Computed values

tetragonal pentatitanium trisilicide (Ti5Si3) (#140)
functional: r2SCAN meta-GGA
shear modulus of elasticity: 92.2 GPa
Young modulus: 227 GPa
measured: Ti5Si3 (P63/mcm): shear modulus 96 GPa (single crystal, Hill average of elastic constants measured by resonance), Young's modulus 268 GPa (nanoindentation)

tetragonal Mn3Co4Ge (#139)
functional: r2SCAN meta-GGA
V/N: 11.5 A^3/atom

tetragonal Co2Ni4B (#127)
functional: r2SCAN meta-GGA
remark: the magnetic order is undecided
magnetic moment per atom: 0.00 Bohr magnetons per atom

CaBi2SnO8 (C2/m)
functional: r2SCAN meta-GGA
V/N: 13.5 A^3/atom

Cr3ZnB (I4/mmm)
functional: r2SCAN meta-GGA
V/N: 11.8 A^3/atom

triclinic bismuth orthoniobate (BiNbO4) (#2)
functional: r2SCAN meta-GGA
crystallographic density D_x: 7.36 g/cm³
energy relative to competing phases: 8 meV/atom
cohesive energy per atom: 5.64 eV/atom
measured: BiNbO4 (phase not stated): density 7.297 g/cm³ (from XRD lattice parameters)

monoclinic CuHfSnO5 (#9)
functional: r²SCAN+rVV10
crystallographic density D_x: 7.77 g/cm³
cohesive energy per atom: 5.80 eV/atom

hexagonal Cr5AlC4 (#194)
functional: r2SCAN meta-GGA
formation energy from the elements: -0.01 eV/atom

tetragonal FeCo4Al3 (#123)
functional: r2SCAN meta-GGA
remark: the magnetic order is undecided
magnetic moment per atom: 0.68 Bohr magnetons per atom

hexagonal Li4FeRh5O11 (#194)
functional: r²SCAN+U
B_0: 146 GPa

orthorhombic NiAuSn2Bi4 (#41)
functional: r²SCAN+rVV10
crystallographic density D_x: 10.63 g/cm³
energy relative to competing phases: 163 meV/atom
cohesive energy per atom: 3.18 eV/atom
electronic density of states at the Fermi level N(E_F): 0.55 per eV per atom

LuScCr4Si4 (C2/m)
functional: r2SCAN meta-GGA
crystallographic density D_x: 5.62 g/cm³
energy relative to competing phases: 3 meV/atom
cohesive energy per atom: 4.60 eV/atom
electronic density of states at the Fermi level N(E_F): 0.44 per eV per atom

hexagonal TaBeB (#194)
functional: r2SCAN meta-GGA
magnetic moment per atom: 0.00 Bohr magnetons per atom

orthorhombic CaB2C2 (#64)
functional: HSE06 hybrid DFT
calculated band-gap energy: 1.01 eV

rock-salt barium monotelluride (#225)
functional: r²SCAN+rVV10
crystallographic density D_x: 5.08 g/cm³
energy relative to competing phases: -314 meV/atom
cohesive energy per atom: 4.46 eV/atom
measured: density 5.13 g/cm³ (298 K), cohesive energy 707 kJ/mol (heats of formation)

trigonal Co2B2O3Se3 (#143)
functional: r²SCAN+rVV10
formation energy from the elements: -1.39 eV/atom